Calculated properties

zincblende indium monophosphide (space group F-43m, #216), Pb at the In position, 1 in 27 | r2SCANh (remark: doubtful) | calculated largest eigenvalue gap in the neighborhood of the Fermi level 0.551 eV | net spin magnetic moment per cell 1 Bohr magnetons [measured: undoped InP (F-43m): band gap = 1.3 eV (300 K)]
monoclinic yttrium scandium indium nitride YScIn2N4 (space group Pm, #6) | revPBE | calculated largest eigenvalue gap in the neighborhood of the Fermi level 1.281 eV | calculated energy gap between occupied and unoccupied states 1.281 eV
rhombohedral SnSi6Ge7 (space group R3, #146) | HSE06@PBE (remark: doubtful: the k-points may have missed a band edge, or a crossing of bands) | calculated largest eigenvalue gap in the neighborhood of the Fermi level 1.130 eV | calculated energy gap between occupied and unoccupied states 1.130 eV
HfSn2SiO8 (space group C2/m) | HSE06@PBE | calculated largest eigenvalue gap in the neighborhood of the Fermi level 3.898 eV | calculated energy gap between occupied and unoccupied states 3.898 eV
zincblende magnesium selenide, Au at the Mg position, 1 in 27 | r2SCANh | calculated largest eigenvalue gap in the neighborhood of the Fermi level 2.391 eV | calculated energy gap between occupied and unoccupied states 0.523 eV | net spin magnetic moment per cell 1 Bohr magnetons | largest single-site spin moment (m_max) 0.277 Bohr magnetons [measured: undoped MgSe (zinc blende, F-43m): band gap = 4.05 eV (300 K)]
orthorhombic perovskite barium metatitanate, under -1.6% of biaxial strain in the (001) plane | DFT-PBEsol | calculated largest eigenvalue gap in the neighborhood of the Fermi level 2.111 eV | calculated energy gap between occupied and unoccupied states 2.111 eV [measured: unstrained BaTiO3 (tetragonal, P4mm): band gap = 3.3 eV]
GeSi11 (space group Pmm2), neutral H interstitial, 24-atom cell | hybrid DFT (HSE06) | calculated largest eigenvalue gap in the neighborhood of the Fermi level 0.866 eV | calculated energy gap between occupied and unoccupied states 0.000 eV
SnSSe (space group P3m1) | DFT (LDA) | calculated largest eigenvalue gap in the neighborhood of the Fermi level 0.485 eV | calculated energy gap between occupied and unoccupied states 0.485 eV [measured: SnSSe (alloy, P-3m1): band gap = 1.59 eV (nanostructure, diffuse reflectance)]
tetragonal ordered CdS0.5Se0.5 (space group P-4m2, #115), P at the S position, under +3% of biaxial strain in the (001) plane, 1 in 8 | PBE+D3(BJ) | calculated largest eigenvalue gap in the neighborhood of the Fermi level 0.524 eV | calculated energy gap between occupied and unoccupied states 0.000 eV
monoclinic ordered Ge0.3125Si0.6875 (space group Pm, #6), neutral missing Ge atom (site 4 of 5), 32-atom cell | MS2 (remark: doubtful: the cell, or its vacuum, may be too small for this result) | calculated largest eigenvalue gap in the neighborhood of the Fermi level 0.310 eV | calculated energy gap between occupied and unoccupied states 0.310 eV
spinel magnesium orthogermanate, neutral missing O atom, 28-atom cell | BLYP+D3 | calculated largest eigenvalue gap in the neighborhood of the Fermi level 2.146 eV | calculated energy gap between occupied and unoccupied states 2.146 eV [measured: Mg2GeO4 (spinel, Fd-3m): optical gap = 5.1 eV (film, spectroscopic ellipsometry)]
trigonal Pd3P2S8 (palladium thiophosphate) (space group P-3m1, #164), Sn at the P position, 1 in 4 | PBE0 (remark: doubtful: the k-mesh, or the interpolation on it, may be too coarse) | calculated largest eigenvalue gap in the neighborhood of the Fermi level 2.142 eV | net spin magnetic moment per cell 0.000 Bohr magnetons | largest single-site spin moment (m_max) 0.000 Bohr magnetons [measured: undoped Pd3P2S8 (trigonal, P-3m1): optical gap = 2.2 eV (approximate)]
K3Ta2NbO9 (space group P4/mmm), neutral Nb-on-Ta antisite, 30-atom cell | hybrid DFT (HSE06) | calculated largest eigenvalue gap in the neighborhood of the Fermi level 2.906 eV | calculated energy gap between occupied and unoccupied states 2.906 eV
orthorhombic ordered WS1.5Se0.5 (space group Pmn21, #31), I at the Se position, 1 in 4 | PBE0 | calculated largest eigenvalue gap in the neighborhood of the Fermi level 0.814 eV | calculated energy gap between occupied and unoccupied states 0.000 eV | largest single-site spin moment (m_max) 0.260 Bohr magnetons
HfNI (hafnium nitride iodide), two-dimensional (2D) nanosheet, under -2% of biaxial strain in its plane | DFT-PBEsol | calculated largest eigenvalue gap in the neighborhood of the Fermi level 0.778 eV | calculated energy gap between occupied and unoccupied states 0.778 eV
rhombohedral indium gallium aluminum oxide InGa2AlO6 (space group R3, #146), neutral missing In atom, 40-atom cell | DFT (r2SCAN) | calculated largest eigenvalue gap in the neighborhood of the Fermi level 2.463 eV | calculated energy gap between occupied and unoccupied states 0.401 eV
MnO (space group R-3m) | LAK | calculated largest eigenvalue gap in the neighborhood of the Fermi level 2.034 eV | calculated energy gap between occupied and unoccupied states 2.034 eV [measured: MnO (Fm-3m): band gap = 3.7 eV]
γ-gallium monoselenide (space group R3m, #160), Bi at the Se position (site 1 of 2), under +2% of biaxial strain in the (0001) plane, 1 in 14 | DFT (r2SCAN) | calculated largest eigenvalue gap in the neighborhood of the Fermi level 0.565 eV | calculated energy gap between occupied and unoccupied states 0.000 eV [measured: undoped GaSe (R3m): band gap = 2.0 eV]
Cu2O (space group Pn-3m), Zn substituting for Cu, 1 in 32 | DFT (r2SCAN) | calculated largest eigenvalue gap in the neighborhood of the Fermi level 0.588 eV | calculated energy gap between occupied and unoccupied states 0.000 eV [measured: undoped Cu2O (cuprite, Pn-3m): band gap = 2.17 eV (single crystal, 1.2 K, optical absorption)]
tetragonal lithium indium aluminum sulfide Li2InAlS4 (space group I-4, #82) | hybrid DFT (HSE06) | calculated largest eigenvalue gap in the neighborhood of the Fermi level 3.950 eV | calculated energy gap between occupied and unoccupied states 3.950 eV
monoclinic B3N2P (space group Cm, #8), neutral missing P atom (site 2 of 2), 36-atom cell | PBE+D3(BJ) | calculated largest eigenvalue gap in the neighborhood of the Fermi level 0.264 eV | calculated energy gap between occupied and unoccupied states 0.177 eV
rhombohedral AgCl (silver monochloride) (space group R-3m, #166), under -3% of biaxial strain in the (111) plane | GFN1-xTB (tight binding) | calculated largest eigenvalue gap in the neighborhood of the Fermi level 1.784 eV | calculated energy gap between occupied and unoccupied states 1.784 eV [measured: unstrained AgCl (rock-salt, Fm-3m): band gap = 3.3 eV (indirect)]
trigonal SnSi5C6 (space group P3m1, #156), neutral interstitial Li atom, 48-atom cell | PBE+D3(BJ) (remark: doubtful) | calculated largest eigenvalue gap in the neighborhood of the Fermi level 0.879 eV
triclinic lead tin titanium oxide Pb3SnTi2O9 (space group P1, #1), neutral missing Pb atom (3-fold site), 45-atom cell | r2SCAN+rVV10 | calculated largest eigenvalue gap in the neighborhood of the Fermi level 2.042 eV | calculated energy gap between occupied and unoccupied states 0.761 eV